First-principles data

We ran DFT (PBEsol) on the (110) facet of rock-salt SnAs [No. 225] (12.1 Å film) and found that its specific surface energy is 0.58 J/m^2.
We ran DFT (PBEsol) on the (001) facet of HfZrN2 [No. 141] (4.5 Å film) and found that its vacuum work function is 2.88 eV.
We ran DFT (PBEsol) on SnHfSiO6 [No. 3] and found that its average electron effective mass is 0.83 m_0.
When PtCu2 [P21/m] is calculated with MACE-MPA-0 (machine-learned potential), the V/N is 13.4 A^3/atom.
We ran revPBE on the (110) facet of In6Sn [No. 12] (9.7 Å film) and found that its vacuum work function is 3.74 eV.
When Sn substituting for Al in LaAlO3 [Imma] (1 in 8) is calculated with DFT (PBEsol), the cell length a is 5.419 Å, the cell length b is 7.554 Å, the c lattice constant is 5.442 Å, the average distance from the dopant site to its 6 nearest neighbors is 2.008 Å and the atomic volume change ΔΩ/Ω0 is 3.188 %.
When a neutral Sn vacancy in SnSi3Ge4 [R3m] (32-atom cell) is calculated with revPBE (remark: doubtful), the DOS near EF (about ±0.4 eV) is 0.201 states/eV per atom.
When Bi7Sb [No. 12] (close pair) is calculated with DFT (LDA) (remark: doubtful: it includes the strain energy of another functional's geometry), the E_int of the pair (< 0 for attraction) is 0.006 eV.
When TiVSi4 [No. 22] is calculated with DFT (PBE) (remark: doubtful: it includes the strain energy of another functional's geometry), the E_form is -0.49 eV per atom.
We ran DFT (LDA) on Ba2ZrSnO6 [No. 225] and found that its calculated largest gap near EF is 3.917 eV and its calculated energy separation between the highest filled and lowest empty states is 3.917 eV. When BaZr0.5Sn0.5O3 (alloy, Pm-3m) is measured, the band gap is 4.2 eV (UV-vis diffuse reflectance at room temperature).
We ran DFT (PBE) on silicon-site indium (site 2 of 3) in GeSi3C4 [No. 156] (16.7% In) and found that its calculated largest gap near EF is 0.667 eV and its calculated energy separation between the highest filled and lowest empty states is 0.000 eV.
We ran DFT (LDA) on the (100) facet of tetragonal GeO2 (8.9 Å film) (remark: doubtful: it includes the strain energy of another functional's geometry) and found that its specific surface energy is 1.40 J/m^2.